Calculated properties

We ran PBEsol on TiTaRuAl (Pmmm) and found that its formation energy from the elements is -0.36 eV atom⁻¹.
We ran PBEsol on Mg6CdZnO8 (P4/mmm) (+2% uniaxial strain along [001], other dimensions held) and found that its elastic strain energy is 2.915 meV per atom and its axial stress under uniaxial loading (tensile positive) is 4.870 GPa.
When NiAs-type molybdenum mononitride (P6_3/mmc) is calculated with PBE+SOC, the electronic density of states near the Fermi level (within about 0.2 eV) is 0.473 states/eV per atom and the mean magnitude of the group velocity on the Fermi surface is 6.825 10⁵ m/s.
We ran LDA on ZnSe (R3m) and found that its average volume per atom is 22.2 A^3/atom. Measurements on ZnSe (F-43m) find a volume of 22.76 Å³/atom (diffraction).
When CdZn7O8 (Amm2) is calculated with AM05, the directionally averaged hole effective mass (harmonic mean) is 0.355 m₀.
We ran rev-vdW-DF2 on PI3 (phosphorus triiodide) (R-3) (at 8 GPa) and found that its average volume per atom is 27.6 A^3/atom.
When CaCdZn10 (P6/mmm) is calculated with r2SCAN, the a is 5.251 Å, the c is 8.424 Å, the density is 6.656 g/cm3, the average nearest-neighbor distance ⟨dNN⟩ is 2.663 Å, the minimum first-shell coordination distance d_min of Ca is 3.032 Å and the longest Ca–X distance (X = first-shell neighbor) is 3.373 Å.
We ran vdW-DF-C09 on ZrPtS4 (P2/m) (+3% uniaxial strain along [010]) and found that its directionally averaged hole effective mass (harmonic mean) is 0.473 m₀.
We ran PBE on Mn2Co4GaGe (R-3m) (remark: doubtful: it includes the strain energy of another functional's geometry) and found that its formation energy from the elements is -0.25 eV atom⁻¹.
When Ti3CN (R-3) (on the lattice of Zr3CN) is calculated with PBE, the electronic density of states near the Fermi level (within about 0.2 eV) is 0.850 states/eV per atom.
When CuCo (P-3m1) is calculated with PW91, the calculated bandgap is 0.00 eV.
When InBSb2 (P3m1) is calculated with PBEsol, the density is 6.054 g/cm3, the average nearest-neighbor distance ⟨dNN⟩ is 2.429 Å, the a is 4.047 Å, the c is 7.139 Å and the ⟨dNN⟩ (B site, 4-fold coordination) is 2.392 Å.
When a sheet of Ge2SSe3 is calculated with LDA, the electronic density of states near the Fermi level (within about 0.2 eV) is 0.287 states/eV per atom.
When CdZn3O4 (R3m) is calculated with PBEsol, the average volume per atom is 12.8 A^3/atom.
We ran PBE on Ge (Ia-3) (at 8 GPa) and found that its electronic density of states near the Fermi level (within about 0.2 eV) is 0.201 states/eV per atom and its ΔH relative to the diamond-cubic phase is 42.46 meV per atom.
When Cd2SSe (P3m1) (on the lattice of Hg2SSe) is calculated with HSE03, the calculated Eg^dir is 1.349 eV.
When InAuO (Cmme) (at 15 GPa) is calculated with PW91, the electronic density of states near the Fermi level (within about 0.4 eV) is 0.147 states/eV per atom.
When HfGeSi2O8 (Imm2) (-2% biaxial strain in the (001) plane) is calculated with PBEsol, the a is 6.043 Å, the unit cell dimension b is 6.267 Å, the c is 5.881 Å, the density is 6.490 g/cm3, the average nearest-neighbor distance ⟨dNN⟩ is 1.806 Å and the minimum first-shell coordination distance d_min of Si is 1.750 Å.
We ran GFN1-xTB (tight binding) on ZrTi3O8 (P-4m2) (-3.6% biaxial strain in the (110) plane, other dimensions held) and found that its conduction-band effective mass is 1.04 m₀.
When Si7C (P3m1) is calculated with rev-vdW-DF2, the calculated bandgap is 0.00 eV.
We ran PBE on WP2 (C2/m) (+3% uniaxial strain along [001]) and found that its electronic density of states near the Fermi level (within about 0.2 eV) is 0.259 states/eV per atom, its elastic strain energy is 11.77 meV per atom and its axial stress under uniaxial loading (tensile positive) is 8.549 GPa.
We ran RPBE on SrNbO3 (I4/mcm) (at 5 GPa) (remark: doubtful: it includes the strain energy of another functional's geometry) and found that its enthalpy relative to the Pm-3m phase is -2.95 meV per atom.
We ran r2SCAN on TaSiC2 (Pmm2) and found that its electronic density of states near the Fermi level (within about 0.2 eV) is 0.311 states/eV per atom.
When Ni (nickel) is calculated with r2SCAN, the average volume per atom is 10.5 A^3/atom. In the lab, Ni (Fm-3m) shows a volume of 10.94 Å³/atom (diffraction).